First-principles data

| formula | space group | method | result | experiment |
|---|---|---|---|---|
| CuCr2Se2SCl | P41 | r2SCAN | cell volume per atom 19.3 Å³/atom | - |
| iron(II) oxide | Immm | r2SCAN+U+rVV10 | formation energy -1.43 eV atom⁻¹ | FeO (Fm-3m): formation enthalpy = -272 kJ/mol (powder, tabulated thermochemical value) |
| SrGd2Fe2O7 | P42/mnm | r2SCAN+U | maximum local magnetic moment 6.84 μ_B; saturation magnetization 0.00 T; energy of the lowest non-ferromagnetic order relative to the ferromagnetic state -137 meV per magnetic atom | - |
| Tl2Hg3Te4 | P42/nnm | r2SCAN+rVV10 | calculated energy gap 0.00 eV | Tl2Hg3Te4 (C2/c): optical gap = 0.9 eV (at an unstated temperature) |
| Li7Ge2O6F3 | Cmc21 | an optimally tuned hybrid (PBE-based) | optimally tuned short-range exact-exchange fraction 30.5 %; mean-square spread of the Wannier orbital chosen for optimal tuning 0.87 Å² | - |
| Si2B2O7 | P-31m | r2SCAN | magnetic moment 0.00 μB/atom | - |
| rhenium dioxide | P21/c | r2SCAN | density ρ 11.53 g/cm³; E_compound − E_competing phases 90 meV per atom; energy of cohesion 5.96 eV atom⁻¹; D(EF) 0.40 per eV per atom | ReO2 (orthorhombic, Pbcn): density = 11.4 g/cm³ (high-temperature form) |
| CsCaZnCl5 | P-1 | r2SCAN+rVV10 | εp of occupied Cs states -5.84 eV; E_min(Cl p band) − E_max(Cs p band) 2.66 eV | - |
| UNpF9 | P422 | r2SCAN | cell volume per atom 12.1 Å³/atom | - |
| RbMo3O9 | C2/m | r2SCAN+rVV10 | shear modulus G 36 GPa; modulus of elasticity 87 GPa | - |
| B2O3 | P212121 | r2SCAN+rVV10 | magnetic moment 0.00 μB/atom | - |
| ScTiC2 | R-3m | r2SCAN | K0 206 GPa | - |